MS-B86bl gives Pb3ZnSe2Te2 (#25) (remark: doubtful) a hole effective mass (harmonic mean over directions) of 0.286 m0. HSE06+D3 gives C10H4Cl2N2S (#2) (under an applied pressure of 1.5 GPa) a lattice parameter a of 6.610 angstrom, a length of lattice vector b of 8.443 angstrom, a unit cell dimension c of 9.210 angstrom, a density of 1.891 g/cc, an average nearest-neighbor distance ⟨dNN⟩ of 1.280 angstrom and a smallest first-neighbour distance of hydrogen of 1.081 angstrom. Experimentally, C10H4Cl2N2S (P-1) has a = 6.888, b = 8.696, c = 9.612 Å (single crystal, 299 K, single-crystal diffraction, on the paper's own axes). DFT-LDA gives In3LaAs2 (P-3m1) a volume per atom of 23.3 Å³ per atom. MACE-MPA-0 (machine-learned potential) gives HgCuO (P21/m) a lowest zone-center optical phonon frequency (negative if imaginary) of -26.07 cm^-1. r2SCAN+D3(BJ)-ATM predicts that HfZr3Si8 (#2) (remark: doubtful: it includes the strain energy of another functional's geometry) has a formation enthalpy of -0.67 eV/atom. HSE12 predicts that AuRh7 (#225) (remark: without LO-TO splitting) has a highest optical phonon frequency at Γ of 244 cm^-1. PBEsol0 predicts that C3H9Br2ISe (#15) has a computed band gap of 4.07 eV. DFT (PBEsol) gives MnRh2In (#123) (biaxially strained by +2% in the (001) plane, cell otherwise fixed) a lowest zone-center optical phonon frequency (negative if imaginary) of 119.7 cm^-1. HSE06 hybrid DFT gives PbGeSeO6 (#149) (+1.5% [0001] uniaxial strain) a lattice parameter a of 4.900 angstrom, a unit cell dimension c of 5.600 angstrom, a density of 6.486 g/cc, an average nearest-neighbor distance ⟨dNN⟩ of 1.895 angstrom, a smallest first-neighbour distance of lead of 2.575 angstrom and a first-shell Pb bond distance (max.) of 2.575 angstrom. r2SCAN meta-GGA gives Ag4CuAl5 (#123) a DOS near EF (about ±0.2 eV) of 0.351 states/eV per atom. optB86b-vdW gives PZO (PbZrO3) (#99) a volume per atom of 14.6 Å³ per atom. Measurements on PbZrO3 (Pbam) find a volume of 14.25 Å³/atom (300 K, diffraction). CHGNet 0.3.0 (machine-learned potential) gives A15 V3Au (#223) (+1% [110] uniaxial strain) a volume per atom of 14.5 Å³ per atom. When unstrained V3Au (Pm-3m) is measured, the volume is 15.57 Å³/atom (diffraction).